Calculated properties

| Formula | Space group | Case | experiment | Functional | Remark | Result |
|---|---|---|---|---|---|---|
| Re3CuZn4 | Im-3m, no. 229 | - | - | GGA-PBEsol | - | atomic volume 13.3 Å³/atom |
| SnO2 | Fd-3m | - | SnO2 (P42/mnm): band gap = 3.5 eV (n-type electrode) | HSE06@PBE | - | computed Eg 3.52 eV |
| SnSeTe | - | sheet | - | GGA-PBEsol | - | E_f 0.02 eV atom⁻¹ |
| RbBaCrO3 | Cmce, no. 64 | - | - | PBE+U | - | E_f -2.25 eV atom⁻¹ |
| β-Ge3N4 | P63/m, no. 176 | biaxial ε∥ = -1.2%, (0001) plane | - | GGA-PBEsol | - | strain perpendicular to the (0001) plane 0.591 % |
| Rb2Ni3S4 | Fmmm, no. 69 | under uniaxial strain of -0.75% in the [010] direction | - | vdW-DF-cx | - | strain energy 0.248 meV/atom; uniaxial stress (+ tensile, − compressive) -0.488 GPa |
| Cu2CdZrSe4 | I-42m, no. 121 | - | - | r2SCAN meta-GGA | - | E_f -0.75 eV atom⁻¹ |
| NbZrSi2O8 | I-4m2 | +1.5% biaxial strain in the (110) plane | - | GGA-PBE | - | density of states N(E) averaged over approximately EF ± 0.4 eV 0.249 states/eV per atom |
| VPtTe4 | P2/m, no. 10 | biaxial ε∥ = -1%, (001) plane | - | PBE+D3(BJ) | - | density of states N(E) averaged over approximately EF ± 0.2 eV 0.554 states/eV per atom; spin polarization near EF 42.54 %; largest local magnetic moment (spin contribution) 1.603 Bohr magnetons; strain energy 1.040 meV/atom; avg. in-plane stress (+ = tension) -0.650 GPa |
| L10 PtZn | P4/mmm, no. 123 | biaxial ε∥ = -1%, (001) plane | unstrained PtZn (P4/mmm): volume = 14.40 Å³/atom (diffraction) | GGA-PBE | - | atomic volume 14.5 Å³/atom |
| MnNbSi2 | P21, no. 4 | - | - | MACE-MPA-0 (machine-learned potential) | - | lowest zone-center optical phonon frequency (negative if imaginary) 129.2 1/cm |
| rock-salt NdSe | Fm-3m, no. 225 | - | volume = 25.40 Å³/atom (diffraction) | r2SCAN meta-GGA | - | atomic volume 27.2 Å³/atom |
| CaPbTi2O6 | Pmm2, no. 25 | - | - | GGA-PBE | doubtful | reciprocal of the direction-averaged inverse hole effective mass 1.409 m0 |
| PdCu3 | Pmmm, no. 47 | - | - | GGA-PBE | - | density of states N(E) averaged over approximately EF ± 0.2 eV 0.312 states/eV per atom; average electron speed at the Fermi level 7.777 10⁵ m/s |
| PtMnSb | I-4m2, no. 119 | - | PtMnSb (C1b, F-43m): saturation moment per atom = 1.38 μB | GGA-PBEsol | not the ground state | net magnetic moment μ 0.00 μB per atom |
| orthorhombic PtSi | - | biaxial ε∥ = +2%, (001) plane | PtSi (oP8, Pnma): a = 5.93 Å (on the paper's own axes); unstrained PtSi (MnP type, Pnma): density = 12.4 g/cm³ | GGA-PBE | - | a 5.770 angstrom; b-axis length 3.708 angstrom; c-axis lattice parameter 5.872 angstrom; ρ_calc 11.80 g/cm3; mean nearest-neighbor separation 2.441 angstrom; minimum first-shell coordination distance d_min of Si 2.441 angstrom |